Computed values

compound & symmetry & case & functional & remark & result & experiment \\
\hline
K2TcF6 & P-3 & Ba substituting for K, 1 in 6 & PBEsol & doubtful: the average over energy may be far from the value at the Fermi level itself, and can even change the other way & electronic DOS in a window of about ±0.4 eV centered on the Fermi energy 0.919 states/eV per atom & - \\
In$_{3}$PAs$_{2}$ & P$\bar{3}$m1 & (10$\bar{1}$0) face, thickness t = 3.4 Å & PBEsol & - & specific surface energy 0.60 J/m2 & - \\
ThCd$_{2}$ & P6/mmm & (11$\bar{2}$0) face, thickness t = 7.5 Å & PET-OMat-S (machine-learned potential) & - & specific surface energy 0.86 J/m2 & - \\
Hf$_{2}$Zr$_{2}$GaSi & C2 & - & PET-MAD-S 1.6 (machine-learned potential) & - & arithmetic mean of the Voigt and Reuss shear moduli 69.46 GPa; Young's modulus (Voigt–Reuss–Hill average) 170.6 GPa; maximum zone-centre vibrational frequency of the computational cell 301.7 1/cm; formation energy referenced to the I422 phases of Zr$_{4}$GaSi and Hf$_{4}$GaSi 2.963 meV/atom; ν$_{VRH}$ 0.228; longitudinal wave velocity of the polycrystalline aggregate 4.676 km s⁻¹ & - \\
Pt$_{3}$Cu$_{2}$ & P4/m & neutral Cu vacancy defect (VCu), simulation box of 30 atoms & r²SCAN & - & average outward breathing displacement of the defect's nearest neighbours -0.024 Å; maximum host-atom displacement 0.043 Å & - \\
Cd$_{2}$ZnWO$_{6}$ & P2$_{1}$/c & - & PBEsol & - & lowest optical-branch frequency at the BZ center (negative for an imaginary mode) 51.46 1/cm & - \\
Cu$_{7}$GaAl$_{4}$ & P$\bar{1}$ & (001) face, thickness t = 6.3 Å & HSE06 & - & WF 4.55 eV & - \\
PdTe$_{2}$ & P$\bar{3}$m1 & - & r²SCAN & - & lattice constant a 4.066 Å; cell length c 5.261 Å & a = 4.024, c = 5.113 Å (113 K, diffraction) \\
CuFeCl3Br & P1 & neutral Br vacancy, 24-atom cell & PBEsol & - & average outward breathing displacement of the defect's nearest neighbours 1.148 Å; maximum host-atom displacement 1.542 Å & - \\
Sn$_{6}$Te$_{2}$Se$_{3}$ & C2 & - & PBEsol & - & ΔE$_{f}$ -0.25 eV/atom & - \\
ferroelectric LiTaO$_{3}$ & - & Zn substituting for Ta (ZnTa), 1 of 8 replaced & PBEsol & - & total magnetization of the cell 3 μB; maximum site-projected spin moment 0.529 μB & - \\
Nb$_{3}$Ni$_{2}$ & I4/mmm & - & PBEsol & without LO-TO splitting & highest Γ-point phonon frequency 236 1/cm & - \\
PbGeI$_{4}$ & C2/m & ultrathin sheet, 2-layer & HISS+SOC & - & theoretical bandgap 2.62 eV & - \\
Ti$_{2}$MoAl & P4/mmm & (110) face, thickness t = 11.4 Å & r²SCAN & - & WF 4.55 eV & - \\
Li2FeBr4 & Cmmm & neutral Br vacancy (4-fold site), 28-atom cell & r2SCAN+rVV10 & - & total magnetization of the cell 15 μB & - \\
Mn$_{4}$FeNi$_{15}$ & P4/mmm & - & r²SCAN & - & electronic DOS in a window of about ±0.4 eV centered on the Fermi energy 0.560 states/eV per atom; spin polarisation in the vicinity of the Fermi level -32.86 %; maximum site-projected spin moment 3.635 μB & - \\